When SnSi7 (P-4m2) is calculated with DFT (PBE), the C33 is 134.3 GPa, the C44 is 63.60 GPa, the Poisson's ratio (Voigt–Reuss–Hill average) is 0.223, the hardness (Vickers, empirical estimate) is 8.152 GPa, the polycrystalline longitudinal sound velocity is 7.146 km/s and the shear sound speed (polycrystalline) is 4.269 km/s.

We ran rev-vdW-DF2 on SiC (P-6m2) (-2% [1-100] uniaxial strain) and found that its calculated smallest direct gap is 1.863 eV. In experiments on unstrained SiC (cubic, F-43m), the smallest direct gap is 6.0 eV (300 K).

We ran DFT (PBEsol) on HfSiO4 (Cmc21) and found that its formation energy per atom is -3.0 eV atom⁻¹. Experiment gives HfSiO4 (I41/amd) a formation enthalpy of -2050 kJ/mol (powder, 298 K, drop solution calorimetry).

We ran DFT (PBEsol) on a nanosheet of ScBCO (in the GaBCO lattice) (remark: doubtful) and found that its IP is 5.0 eV.

We ran DFT (PBEsol) on a nanosheet of MoSe2 (uniaxial strain ε_yy = -1.2%, y in-plane and ⊥ shortest lattice vector) and found that its calculated smallest direct gap is 1.636 eV.

We ran HSE06@PBE on MgSnO2 (P4mm) and found that its calculated smallest direct gap is 2.793 eV.

We ran r2SCAN meta-GGA on Ni (Fm-3m) (under 12 GPa pressure) and found that its DOS within ~0.2 eV of E_F is 1.231 states/eV per atom, its mean Fermi speed is 3.557 10⁵ m/s, its spin polarisation of the electronic states near the Fermi level is -76.99 % and its max. atomic spin moment m_s is 0.704 Bohr magnetons. Measurements on Ni (Fm-3m) at ambient pressure find an ordered moment of 0.62 μB (for Ni, neutron scattering).

When Cs3PBr6 (Fm-3m) is calculated with r2SCAN meta-GGA, the calculated smallest direct gap is 2.824 eV.